At the RPBE level, spinel ZnFe2O4 [Fd-3m] shows a bulk modulus of 143 GPa. Experiment gives it a bulk modulus of 174.8 GPa (franklinite, adiabatic, ultrasonic).

At the vdW-DF3-opt2 level, KAl3(SO4)2(OH)6 [R-3m] shows a bulk modulus of 68 GPa.

At the MS2 level, half-Heusler HfCoSb [F-43m] shows a bulk modulus of 156 GPa.

According to RPA, Pb3Bi2S6 [Cmcm] (based on the r²SCAN-rVV10 crystal structure) has a bulk modulus of 52 GPa.

According to r²SCAN+rVV10, Tl3AsSe3 [R3m] has a bulk modulus of 25 GPa.

At the revPBE level, cattierite (CoS2) shows a bulk modulus of 112 GPa. Measurements on it find a bulk modulus of 94 GPa (X-ray diffraction in a diamond anvil cell).

According to vdW-DF-cx, BiCuOSe [P4/nmm] has a bulk modulus of 87 GPa. As measured, it has a bulk modulus of 83 GPa (powder, synchrotron XRD in diamond anvil cell).

At the revPBE level, W [Im-3m] shows a bulk modulus of 298 GPa. Experimentally, it has a bulk modulus of 311 GPa (293 K).

At the r²SCAN+D4 level, helvine (Be3Mn4Si3O12S) shows a bulk modulus of 124 GPa. Experimentally, it has a bulk modulus of 111 GPa (helvite, single crystal, single-crystal compression).

According to HSE06, Reuss's bound, as under hydrostatic pressure, dolomite CaMg(CO3)2 has a bulk modulus of 90 GPa. Measurements on CaMg(CO3)2 (R-3) find a bulk modulus of 94.8 GPa (trigonal, 298 K, adiabatic, Hill average from measured single-crystal stiffnesses, ultrasonic pulse).

According to PBEsol, alpha-Zr [P63/mmc] has a bulk modulus of 100 GPa. As measured, it has a bulk modulus of 91 GPa (hexagonal).

At the HSE06 level, chalcopyrite ZnSnAs2 [I-42d] shows a bulk modulus of 61 GPa.

According to vdW-DF3-opt2, MnWO4 [P2/c] has a bulk modulus of 134 GPa. When MnWO4 (P2/c) is measured, the bulk modulus is 131 GPa (single crystal, high-pressure single-crystal diffraction of Macavei and Schulz).

At the LDA level, forsterite (Mg2SiO4) [Pnma] shows a bulk modulus of 137 GPa. As measured, it has a bulk modulus of 129 GPa (olivine, adiabatic).

According to OFR2, B2 TiFe has a bulk modulus of 211 GPa.

At the PBE+D3 level, CsCl-type CsI shows a bulk modulus of 12 GPa. Measurements on CsI (Pm-3m) find a bulk modulus of 12.5 GPa (piston volume).

According to PBE+D3, KTaO3 [Pm-3m] has a bulk modulus of 195 GPa. In the lab, it shows a bulk modulus of 230 GPa.

At the RPBE level, InVO4 [Cmcm] shows a bulk modulus of 74 GPa. Experimentally, it has a bulk modulus of 69 GPa (CrVO4-type).

According to vdW-DF3-opt2, α-CsPbCl3 has a bulk modulus of 25 GPa. As measured, CsPbCl3 (Pm-3m) has a bulk modulus of 20.5 GPa (cubic perovskite, 323 K, adiabatic, from single-crystal constants, pulse ultrasonic elastic constants).

At the vdW-DF-cx level, antifluorite Na2S shows a bulk modulus of 28 GPa. In the lab, it shows a bulk modulus of 49.4 GPa (antifluorite).

According to r²SCAN+rVV10, rock salt CsH [Fm-3m] has a bulk modulus of 11 GPa. Experiment gives it a bulk modulus of 8 GPa (powder, high-pressure X-ray diffraction).

At the rVV10 level, cubic SrGeO3 shows a bulk modulus of 153 GPa. Experiment gives it a bulk modulus of 194 GPa (powder X-ray diffraction in a diamond anvil cell).

According to PBEsol, Reuss's bound at 300 K, on the crystal relaxed again in that, Be4B [P4/nmm] has a bulk modulus of 132 GPa. Measurements on it find a bulk modulus of 123 GPa (298 K, adiabatic).

According to LDA, Reuss's bound, as under hydrostatic pressure, Li2B4O7 [I41cd] has a bulk modulus of 38 GPa.

According to optB88-vdW, skutterudite RhAs3 has a bulk modulus of 115 GPa. In experiments on RhAs3 (Im-3), the bulk modulus is 130 GPa (skutterudite).

At the PBEsol, Reuss's bound, as under hydrostatic pressure level, bütschliite K2Ca(CO3)2 shows a bulk modulus of 44 GPa. When it is measured, the bulk modulus is 46.9 GPa (single crystal, 295 K, single-crystal and powder synchrotron XRD in a diamond anvil cell).

According to PBE, hcp Ho has a bulk modulus of 43 GPa. Experiment gives it a bulk modulus of 39.7 GPa (measurement temperature between 1 and 300 K).

At the vdW-DF-cx level, CeNiC2 [Amm2] shows a bulk modulus of 167 GPa.

At the vdW-DF-cx level, θ-CuAl2 shows a bulk modulus of 105 GPa. In experiments on CuAl2 (I4/mcm), the bulk modulus is 117 GPa (powder, equation of state fit).

According to r²SCAN+rVV10, cubic Y2O3 [Ia-3] has a bulk modulus of 152 GPa. Experimentally, Y2O3 (Ia-3) has a bulk modulus of 145 GPa.

At the RPBE level, wurtzite BeO [P63mc] shows a bulk modulus of 199 GPa. As measured, it has a bulk modulus of 220.1 GPa (wurtzite).

According to revPBE, alpha-Sn has a bulk modulus of 33 GPa. In experiments on it, the bulk modulus is 42.6 GPa (α (diamond cubic)).